Formula & Symmetry & Functional & Volume [Å^3/atom] & measured \\
\hline
Ge2 I2 Te1 & No. 164 & vdW-DF-cx & 31.4 & - \\
Cd2 In2 La1 Lu1 & No. 156 & r²SCAN & 26.0 & - \\
NaAlSiS4 & I-4 & LDA & 21.1 & - \\
Mg1 Re1 Sc2 & No. 225 & r²SCAN & 18.9 & - \\
Cu5 Li9 Si5 & No. 82 & r²SCAN & 12.6 & - \\
Ba2 O6 Sb1 Ta1 & No. 146 & r²SCAN & 16.2 & - \\
AcTeSe & P4bm & r2SCAN+rVV10 & 30.9 & - \\
Al1 Li2 Pd1 & No. 216 & r²SCAN & 14.0 & volume = 13.72 Å³/atom (diffraction) \\
Cr1 P1 Te3 & No. 12 & r2SCAN+rVV10 & 27.5 & - \\
Cl6 Cr1 Mn1 Tl1 & No. 216 & r2SCAN+U+rVV10 & 25.4 & - \\
sodium tetrathiotantalate (Na₃TaS₄) & No. 121 & r2SCAN+rVV10 & 27.6 & - \\
Al2 Li3 Nb3 O12 & No. 146 & r²SCAN & 9.9 & - \\